Compound & Space group & System & Method & Result & experiment \\
\hline
Hf$_3$Co$_2$IrGa$_3$ & P$\bar{6}$2m & - & r²SCAN & d$_{NN}$(Co–Ga) 2.56 Å; d$_{NN}$(Ir–Ga) 2.57 Å; d$_{NN}$(Hf–Co) 2.71 Å & - \\
K2Pa(PO4)2 & P-3 & - & r²SCAN & Pa magnetic moment 0.82 μ_B & - \\
BiSnS$_2$Cl & C2/m & - & r²SCAN+rVV10 & V$_{zz}$(Bi) -15.8 ×10²¹ V/m²; EFG asymmetry parameter η at the Bi site 0.28; magnitude of e²qQ/h at the Bi site 162 MHz; highest NQR transition frequency for Bi 26.8 MHz; V$_{zz}$(Cl) -7.50 ×10²¹ V/m²; EFG asymmetry parameter η at the Cl site 0.18 & - \\
ScZrNiIr & F$\bar{4}$3m & - & r²SCAN & Sc 3d projected DOS at the Fermi level (states/eV per Sc atom) 0.44; Zr 4d projected DOS at the Fermi level (states/eV per Zr atom) 0.77; Ni 3d projected DOS at the Fermi level (states/eV per Ni atom) 0.72; Ir 5d projected DOS at the Fermi level (states/eV per Ir atom) 0.40 & - \\
La$_3$BiO$_3$ & C2/m & - & r²SCAN shifted to the HSE06 gap & real part of the refractive index for E ∥ b at 589 nm 2.31; refractive index at 589 nm in a direction 14° from the a axis 3.23; 589 nm refractive index for polarization 42° off the c-axis 4.09 & - \\
LaAgGaAl$_2$ & Imm2 & - & r²SCAN & mean atomic volume 21 Å³/atom & - \\
Ca$_2$Pt$_2$InSn$_3$ & Cm & - & r²SCAN & mean atomic volume 23 Å³/atom & - \\
NiPSe$_4$ & C2/m & - & r²SCAN+rVV10 & modulus of rigidity (G) 20.9 GPa; modulus of elasticity in tension 53.8 GPa; Poisson's ratio (μ) 0.29; ρ 5.56 g/cm³; bulk modulus 29.9 GPa; universal anisotropy factor A$_U$ 9.4 & - \\
Hf$_2$ZrPt & P4/mmm & - & r²SCAN & interband part of Im ε(ω) at a photon energy of 3 eV 12; interband part of Im ε(ω) at a photon energy of 5 eV 12 & - \\
perovskite YGaO$_3$ & Pnma & - & r²SCAN & pressure derivative of the band gap 59.7 meV/GPa; calculated V(dE_g/dV) -12.0 eV; calculated direct-gap volume deformation potential a$_V$ -12.0 eV; bulk modulus 201 GPa & - \\
NiIrSn$_2$ & Pnnm & Sn-119 Mossbauer data & r²SCAN & tin isomer shift referenced to SnO$_2$ or CaSnO$_3$ 1.74 mm/s; quadrupolar splitting for Sn -1.22 mm/s; V$_{zz}$(Sn) 14.3 ×10²¹ V/m²; EFG asymmetry parameter η at the Sn site 0.45 & - \\
PdPtAg & P3m1 & - & r²SCAN & real part ε$_1$ of the complex permittivity for 633 nm light -13; imaginary part of the dielectric function at 633 nm 16 & - \\
Rb$_2$AuSb & Cmcm & - & r²SCAN+rVV10 & occupation n_5p per Sb atom 4.4; mean energy of the filled antimony 5p states measured from the valence band edge -1.37 eV & - \\
RaGdCuO$_2$(BO$_3$) & P4bm & - & r²SCAN+U & largest spin magnetic moment in an atom-centered sphere 6.90 μ_B; mean spin-splitting energy over the uppermost 1 eV of the occupied bands 0.016 eV; average spin splitting within 1 eV above the conduction band minimum 0.011 eV; min E(other magnetic orders) − min E(altermagnetic orders) 0.0 meV per magnetic atom & - \\
KZrVO$_5$ & C2/c & - & r²SCAN & occupation n_2p per O atom 4.9; mean energy of the filled oxygen 2p states measured from the valence band edge -2.32 eV & - \\
TcP4 & Pbca & - & r²SCAN & heat of formation -0.5 eV per atom & - \\
TiTa$_2$NbC$_4$ & P2/m & - & r²SCAN & average QTAIM charge of Ti 1.77 e; average QTAIM charge of Ta 2.03 e; average QTAIM charge of Nb 1.86 e; average QTAIM charge of C -1.92 e & - \\
W5MnIr6 & Immm & - & r²SCAN & Fermi-level density of states g(E$_F$) in the presence of SOC 0.45 per eV per atom; SOC-corrected cohesive energy 6.90 eV per atom & - \\
Ca4MgTe5 & R-3m & - & r²SCAN+rVV10 & energy above the ground-state hull 18 meV per atom; cohesive energy of the solid 4.05 eV per atom; ρ 4.44 g/cm³; formation energy with SOC -1.720 eV per atom & - \\
Cs2Sb2Se5 & P-1 & - & r²SCAN+rVV10 & occupation n_5p per Cs atom 6.0; mean energy of the filled cesium 5p states measured from the valence band edge -8.35 eV; occupation n_5s per Sb atom 1.8; mean energy of the filled antimony 5s states measured from the valence band edge -8.69 eV; occupation n_5p per Sb atom 2.6; occupation n_4p per Se atom 4.6 & - \\
Sr$_2$MgAu$_3$Al$_4$ & P$\bar{4}$m2 & - & r²SCAN & worst-axis ρ$_{0λ}$ 27.7 ×10⁻¹⁶ Ω m² & - \\
Na3Hg2F8 & C2/m & - & r²SCAN & heat of formation -2.1 eV per atom & - \\
Cs$_2$PdAuO$_4$ & Amm2 & - & r²SCAN & heat of formation -0.9 eV per atom & - \\
TlPuSe2 & R-3m & - & HSE & calculated direct band gap 2.49 eV & - \\
Na$_3$Ce$_2$AcS$_6$ & C2/m & - & r²SCAN+rVV10 & heat of formation -2.1 eV per atom & - \\
K$_2$CaCu$_6$O$_2$(AsO$_4$)$_4$ & C2 & - & r²SCAN & d$_{NN}$(As–O) 1.67 Å; d$_{NN}$(Cu–O) 1.90 Å; d$_{NN}$(Ca–O) 2.28 Å; d$_{NN}$(K–O) 2.64 Å & - \\
MnPtPaO6 & C2/c & - & r²SCAN & magnetic moment per atom 0.0 μB per atom & - \\
KBeAs & P$\bar{6}$m2 & - & r²SCAN & elastic stiffness C11 127 GPa; elastic stiffness C12 27.2 GPa; elastic stiffness C13 7.2 GPa; elastic stiffness C33 70.5 GPa; elastic stiffness C44 19.3 GPa & - \\
cubic double perovskite Sr$_2$NiMoO$_6$ & - & - & r²SCAN+U & AFM–PM transition temperature T$_N$ 49 K; magnetic transition temperature (MFA) 67 K; Curie–Weiss temperature -83 K; magnon bandwidth 19 meV; maximum magnon velocity 13 km s⁻¹ & Sr2NiMoO6 (I4/m): Néel temperature 81.2 K (for Ni, of the Ni moments, by neutron diffraction, on a powder) \\
Ag$_6$ZnGa & P$\bar{1}$ & - & r²SCAN & worst-axis ρ$_{0λ}$ 13.9 ×10⁻¹⁶ Ω m² & - \\
ZrTaAlC & P-3m1 & - & r²SCAN & DOS(E$_F$) 0.32 per eV per atom & - \\
ScNiRu$_2$Ga$_4$ & R$\bar{3}$m & - & r²SCAN & occupation n_3d per Sc atom 1.9; scandium 3d band centre (filled states only, Fermi level at zero) -2.24 eV; occupation n_3d per Ni atom 8.9; nickel 3d band centre (filled states only, Fermi level at zero) -2.37 eV; occupation n_4d per Ru atom 7.5; ruthenium 4d band centre (filled states only, Fermi level at zero) -2.41 eV & - \\